With DFT-PBE, we obtain for marcasite iron(II) disulfide ((001) biaxial strain, ε = -1%) a longest S–X distance (X = first-shell neighbor) of 2.243 Å and a (001) out-of-plane strain of 0.507 %.

Calculations on wurtzite indium(III) arsenide ((0001) biaxial strain, ε = +2%) with DFT-PBEsol (remark: without LO-TO splitting) yield a highest-frequency Γ mode without LO–TO splitting of 201 cm⁻¹. In experiments on InAs (P63mc), the highest zone-centre phonon is 217.2 cm⁻¹ (nanostructure, 78 K, Raman scattering).

Calculations on KLiNb2O6 in R3 with DFT-HSE06 yield a calculated band-gap energy of 4.0 eV.

With DFT-r2SCAN, we obtain for CoAgCu2 in P6/mmm a magnetic moment of 0.5 μB per atom.

With DFT-PBEsol, we obtain for CaZnF4 in Cmmm an incompressibility of 89 GPa.

Calculations on TiPt2S6 in P-3m1 with PBE+D3(BJ) yield an electronic density of states near the Fermi level (within about 0.2 eV) of 0.184 states/eV per atom.

Calculations on KAsCO in R3m with DFT-PBEsol yield a ΔE_f of -0.4 eV/atom.

With SCAN, we obtain for α-iron (+2.25% [110] uniaxial strain) a magnetic moment of 2.5 μB per atom. When unstrained Fe (Im-3m) is measured, the saturation moment per atom is 2.2 μB (bulk).

With DFT-PBEsol, we obtain for AuMn2NiO4 in Pmmm an electronic density of states near the Fermi level (within about 0.2 eV) of 0.467 states/eV per atom, an electron spin polarization in an energy window around E_F of 15.75 % and a largest single-site spin moment (m_max) of 3.825 μ_B.

Calculations on antimony(III) telluride in R-3m ((0001) biaxial strain, ε = -3%) with DFT (LDA) (remark: without LO-TO splitting) yield a highest-frequency Γ mode without LO–TO splitting of 175 cm⁻¹. In experiments on unstrained Sb2Te3 (rhombohedral, R-3m), the highest zone-centre phonon is 165 cm⁻¹ (Raman spectroscopy).

With PW91, we obtain for Li2AuAl3O6 in C2/m a V/N of 11 Å³ per atom.

Calculations on Sn4Ge2Se3Te3 in P3m1 with DFT-PBEsol (remark: doubtful: the gap is so narrow that the bands may be crossed or inverted) yield a calculated direct gap E_g,dir of 0.183 eV.

Calculations on WMo2 in Fmmm with DFT-PBE yield an electronic density of states near the Fermi level (within about 0.2 eV) of 0.538 states/eV per atom and an avg. Fermi velocity v_F of 7.772 10⁵ m/s.

Calculations on AuAgAl in R3m with WC yield an electronic density of states near the Fermi level (within about 0.2 eV) of 0.251 states/eV per atom and an avg. Fermi velocity v_F of 10.48 10⁵ m/s.

Calculations on TaWSe4 in Cmmm with rSCAN yield an electronic density of states near the Fermi level (within about 0.2 eV) of 0.629 states/eV per atom.

Calculations on TiTaSi2 in Pmm2 (constrained to the TiMoSi2 lattice) with DFT-r2SCAN yield an electronic density of states near the Fermi level (within about 0.2 eV) of 0.470 states/eV per atom and an avg. Fermi velocity v_F of 5.405 10⁵ m/s.

With DFT-r2SCAN, we obtain for B2 ScPt in Pm-3m a V/N of 18 Å³ per atom. Experiment gives it a volume of 17.48 Å³/atom (diffraction).

Calculations on a free-standing 2D crystal of tin(IV) selenide (biaxial in-plane strain ε = -1.2%) with DFT (LDA) yield a strain energy per atom of 3.564 meV atom⁻¹ and an avg. in-plane σ_2D (tension > 0) of -1.088 N/m.

With DFT-PBE, we obtain for L12 NbRh3 an electronic density of states near the Fermi level (within about 0.2 eV) of 0.606 states/eV per atom and an avg. Fermi velocity v_F of 5.033 10⁵ m/s.

Calculations on GeSc2Se2Te2 in I-4m2 with revPBE yield a V/N of 28 Å³ per atom.

With PET-OMat-S (machine-learned potential), we obtain for ordered Ta0.5Nb0.5Co2 in P-6m2 ((0001) biaxial strain, ε = +1.6%) a V/N of 13 Å³ per atom.

With DFT-PBE, we obtain for ordered TiGa0.5Al0.5 in P4/mmm (+1.5% [110] uniaxial strain) a mean lateral strain ε_lat of -0.453 %.

With DFT (LDA), we obtain for titanium orthosilicate in Cmmm a longest Si–X distance (X = first-shell neighbor) of 1.799 Å.

With DFT (LDA), we obtain for ordered GaP0.5As0.5 in P-4m2 (constrained to the In2PAs lattice) (remark: doubtful) a shear modulus (VRH average) of 33.96 GPa, an E_VRH of 71.41 GPa, a C11 of 74.66 GPa, a C12 of -3.03 GPa, a C13 of 7.77 GPa and a C33 of 64.47 GPa.